Simulation summary

Calculations on CaCoSO (Cmcm) with DFT (PBE) yield an average DOS within approximately ±0.2 eV of the Fermi level of 0.579 states/eV per atom and a largest local magnetic moment (spin contribution) of 2.125 μ_B. When CaCoSO (P63mc) is measured, the ordered moment is 2.72 μB (for Co, 8 K, neutron powder diffraction). With vdW-DF-cx, we obtain for MgLu2Ta (Fm-3m) a cell volume per atom of 22.3 Å^3/atom. Calculations on NaFeO2 (C2/m) with PET-OMat-S (machine-learned potential) yield a cell volume per atom of 11.0 Å^3/atom. Measurements on NaFeO2 (Pna21) find a volume of 13.60 Å³/atom (diffraction). With DFT (PBE), we obtain for CoMnP (P-62m) (remark: doubtful: it includes the strain energy of another functional's geometry) an E_form of -0.61 eV per atom. Calculations on Sn2CGe (P-4m2) with MACE-MPA-0 (machine-learned potential) yield a lowest zone-centre optic mode frequency (negative when imaginary) of 91.95 cm-1. With mBJ, we obtain for Ge2ZrTiO6 (P4mm) a calculated VBM–CBM gap of 2.23 eV. Calculations on ThNiSn (F-43m) with r2SCAN meta-GGA yield an E_form of -0.74 eV per atom. With GFN1-xTB (tight binding), we obtain for AlB3N4 (P-6m2) (pressure: 1 GPa) a cell volume per atom of 11.1 Å^3/atom. With rigid-ion Morse (force field), we obtain for LiCrTiO4 (Imma) (+2.4% biaxial strain in the (010) plane) an E(ε) − E(0) of 10.37 meV/atom and an average in-plane stress (tensile positive) of 6.297 GPa. Calculations on NiAs-type chromium antimonide (P6_3/mmc) with DFT (PBE) yield a net spin moment of 1.40 μB per atom. Calculations on yttrium cobaltite (R3c) with revPBE yield a calculated VBM–CBM gap of 0.26 eV. With HSE06@PBE, we obtain for In2PBr (Pmn2_1) a calculated lowest direct band-gap energy E_dir of 1.420 eV. Calculations on Al2TeSe (P-6m2) with PET-MAD-S 1.6+D3(BJ) (machine-learned potential) yield a cell volume per atom of 27.9 Å^3/atom. Calculations on CdZn4S5 (R3m) with DFT (PBEsol) yield an E_form of -0.76 eV per atom. Calculations on a 2D sheet of Al2SeS with DFT (PBE) (remark: doubtful) yield an E_vac − E_VBM of 6.04 eV. With BLYP, we obtain for cubic perovskite rubidium zinc fluoride (under +1.5% shear between [110] and [001]) an E(ε) − E(0) of 0.388 meV/atom and a tangential stress of 0.552 GPa. With DFT (PBEsol), we obtain for CoNi3Si8 (Cmmm) (+0.8% uniaxial deformation along [010]) a length of lattice vector a of 7.550 Å, a b-axis length of 10.78 Å, a cell length c of 3.776 Å, a ρ_calc of 4.966 g/cm^3, an average nearest-neighbor distance ⟨d_NN⟩ of 2.302 Å and a shortest Ni nearest-neighbour distance of 2.313 Å. Calculations on PdIr (R-3m) (biaxial ε_∥ = -2.4%, (0001) plane) with DFT (PBE) yield an average DOS within approximately ±0.2 eV of the Fermi level of 1.335 states/eV per atom, a Fermi-surface average of v_F of 3.811 10⁵ m/s, an E(ε) − E(0) of 30.78 meV/atom and an average in-plane stress (tensile positive) of -14.40 GPa. Calculations on a 2D sheet of hafnium disulfide with DFT (PBE) yield an electron affinity (EA) of 5.09 eV. Calculations on a sheet of HfSTe with LDA+SOC yield an average DOS within approximately ±0.2 eV of the Fermi level of 0.251 states/eV per atom. With DFT (PBE), we obtain for CoAg (Amm2) a length of lattice vector a of 4.589 Å, a b-axis length of 2.709 Å, a cell length c of 4.695 Å, a ρ_calc of 9.489 g/cm^3 and an average nearest-neighbor distance ⟨d_NN⟩ of 2.709 Å. With HSE06@PBE, we obtain for wurtzite aluminum arsenide (P6_3mc) (cell parameters taken from GaAs) a calculated lowest direct band-gap energy E_dir of 2.541 eV. When unstrained AlAs (zincblende, F-43m) is measured, the smallest direct gap is 3.14 eV (300 K, transmission). With PET-OMat-S (machine-learned potential), we obtain for Pb8SnSiGe2 (I4/mmm) a bulk elastic modulus of 39 GPa. With DFT (PBE), we obtain for WTiV2O8 (P2/m) (pressure: 2 GPa) a cell volume per atom of 10.6 Å^3/atom. Calculations on tin dioxide (R32) with DFT (PBE) yield a cell volume per atom of 27.0 Å^3/atom. In the lab, SnO2 (P42/mnm) shows a volume of 11.92 Å³/atom (diffraction). With DFT (PBEsol), we obtain for CO2 (P6222) (remark: doubtful) a hole effective mass (harmonic mean over directions) of 1.731 m_0. Calculations on Tl4GaAlSb6 (Pm) with DFT (PBE) (remark: doubtful) yield an average DOS within approximately ±0.4 eV of the Fermi level of 0.132 states/eV per atom. With vdW-DF-cx, we obtain for SrPbTi2O6 (P4/mmm) (biaxial ε_∥ = -2%, (001) plane) (remark: doubtful) a hole effective mass (harmonic mean over directions) of 1.380 m_0. With r2SCAN meta-GGA, we obtain for InGaNSb (Pmc2_1) (+1% uniaxial deformation along [001]) an average DOS within approximately ±0.2 eV of the Fermi level of 0.097 states/eV per atom, an E(ε) − E(0) of 0.847 meV/atom and a uniaxial stress σ (positive in tension) of 1.290 GPa. With HSE06@PBE, we obtain for CdHgZn2Te4 (Cm) (+3% uniaxial strain along [010], other dimensions held) a calculated VBM–CBM gap of 0.91 eV. Calculations on NbW (P4/nmm) with rSCAN yield an average DOS within approximately ±0.2 eV of the Fermi level of 0.642 states/eV per atom. Calculations on zinc oxide with SevenNet-0 (machine-learned potential) yield a cell volume per atom of 12.4 Å^3/atom. In the lab, it shows a volume of 11.90 Å³/atom (293 K, diffraction).